## germanium carbide (GeC) (P3m1, #156)
PBEsol results
calculated widest gap near the Fermi level: 1.767 eV
calculated gap between filled and empty levels: 1.767 eV

## cesium hexafluorostannate (Cs2SnF6) (Fm-3m, #225), Cs-site K (K_Cs), 25% K substitution
HSE12 results
calculated widest gap near the Fermi level: 8.466 eV
calculated gap between filled and empty levels: 8.466 eV

## CoPtF6 (R-3, #148), Co-site Ni (Ni_Co), sublattice concentration 1/4
PBEsol results
calculated widest gap near the Fermi level: 0.360 eV
calculated gap between filled and empty levels: 0.360 eV

## Ag3TaSe2Te2 (Cmm2, #35), neutral Ta vacancy (V_Ta), cell size N_atoms = 32
MS2 results
remark: doubtful: the moment doesn't fit the electron count, so bands are partly filled on this k-mesh
calculated widest gap near the Fermi level: 0.978 eV
calculated gap between filled and empty levels: 0.000 eV

## In4Al3Sb7 (Cm), neutral Al vacancy (site 1 of 3), 42-atom cell
mBEEF results
calculated widest gap near the Fermi level: 0.546 eV
calculated gap between filled and empty levels: 0.000 eV

## Cd3PCl3 (Pm, #6)
HSE06 results
calculated widest gap near the Fermi level: 2.039 eV
calculated gap between filled and empty levels: 2.039 eV
experimental value: Cd3PCl3 (phase not stated): optical gap 2.7 eV (UV-visible absorption)

## zirconium tungstate (ZrW2O8) (Pmn2_1, #31), O-site Cl (Cl_O) (site 4 of 6), sublattice concentration 1/32
vdW-DF-cx results
calculated widest gap near the Fermi level: 2.862 eV
calculated gap between filled and empty levels: 0.080 eV
experimental value: undoped ZrW2O8 (P213): band gap 4.0 eV

## CsMg4PAs2 (P4/mmm, #123), P-site Sn (Sn_P), sublattice concentration 1/4
HSE06 results
calculated widest gap near the Fermi level: 1.201 eV
calculated gap between filled and empty levels: 0.000 eV
net spin moment of the cell: 1 μB
largest spin moment on one atom: 0.215 μB

## Cu2ZnSiS2Te2 (Fmm2, #42), Te-site Bi (Bi_Te), sublattice concentration 1/8
HSE06 results
calculated widest gap near the Fermi level: 0.355 eV
calculated gap between filled and empty levels: 0.000 eV

## LuCuPbSe3 (Cmcm), Cd substituting for Lu, 1 in 6
HSE06 results
calculated widest gap near the Fermi level: 1.707 eV
calculated gap between filled and empty levels: 0.000 eV

## KInCl3 (R3, #146), Cl-site Br (Br_Cl) (site 2 of 2), 16.7% Br substitution
HSE06 results
calculated widest gap near the Fermi level: 3.057 eV
calculated gap between filled and empty levels: 3.057 eV

## Ga4BAs3Sb2 (Cm, #8)
HSE06 results
calculated widest gap near the Fermi level: 0.946 eV
calculated gap between filled and empty levels: 0.946 eV

## MgFePO5 (P1, #1)
r2SCAN results
calculated widest gap near the Fermi level: 1.300 eV
calculated gap between filled and empty levels: 1.300 eV

## CdSn3Zn2O6 (Pm), N substituting for O (site 3 of 6), 1 in 12
r2SCAN+rVV10 results
calculated widest gap near the Fermi level: 0.320 eV
calculated gap between filled and empty levels: 0.000 eV

## potassium μ-oxo-bis(pentachlororuthenate(IV)) (K4Ru2OCl10) (I4/mmm, #139), K-site Ca (Ca_K) (12-fold site), 25% Ca substitution
LDA results
remark: doubtful
calculated widest gap near the Fermi level: 0.447 eV

## Sc2Zn3O6 (R3m, #160)
HISS results
calculated widest gap near the Fermi level: 4.633 eV
calculated gap between filled and empty levels: 4.633 eV

## Ag4CdGe2S7 (Cc, #9), Ge-site Ga (Ga_Ge) (site 1 of 2), sublattice concentration 1/4
r2SCAN+rVV10 results
calculated widest gap near the Fermi level: 1.160 eV
calculated gap between filled and empty levels: 0.000 eV

## Ge5Si7 (P-4m2)
evGW@r2SCAN results
calculated widest gap near the Fermi level: 0.861 eV
calculated gap between filled and empty levels: 0.861 eV

## Cd4HgTe5 (Cm, #8), neutral Hg-on-Te antisite defect (Hg_Te) (site 5 of 5), cell size N_atoms = 30
LDA results
calculated widest gap near the Fermi level: 0.619 eV
experimental value: undoped Cd4HgTe5 (alloy, F-43m): band gap 1.05 eV (300 K, optical transmission)

## Ga2GeO5 (Pnnm, #58), O-site S (S_O) (site 2 of 4), sublattice concentration 1/20
HSE06 results
calculated widest gap near the Fermi level: 3.698 eV
calculated gap between filled and empty levels: 3.698 eV

## WMoSSe3 (Pmm2)
HISS results
calculated widest gap near the Fermi level: 1.578 eV
calculated gap between filled and empty levels: 1.578 eV

## HfZr2S6 (P-3m1, #164), neutral S vacancy (V_S) (next to 3 S and 4 Zr), cell size N_atoms = 36
TPSS results
calculated widest gap near the Fermi level: 0.785 eV
calculated gap between filled and empty levels: 0.000 eV

## HgGa4As4Se (R3m, #160), Se-site S (S_Se), sublattice concentration 1/4
HSE06 results
calculated widest gap near the Fermi level: 1.016 eV
calculated gap between filled and empty levels: 1.016 eV

## Y2MnS4 (Cmc2_1, #36), neutral S vacancy (V_S) (site 3 of 4), cell size N_atoms = 28
HSE06 results
remark: not the ground state; doubtful: the moment doesn't fit the electron count, so bands are partly filled on this k-mesh
calculated widest gap near the Fermi level: 1.071 eV
calculated gap between filled and empty levels: 0.000 eV
net spin moment of the cell: 18.5 μB
largest spin moment on one atom: 4.494 μB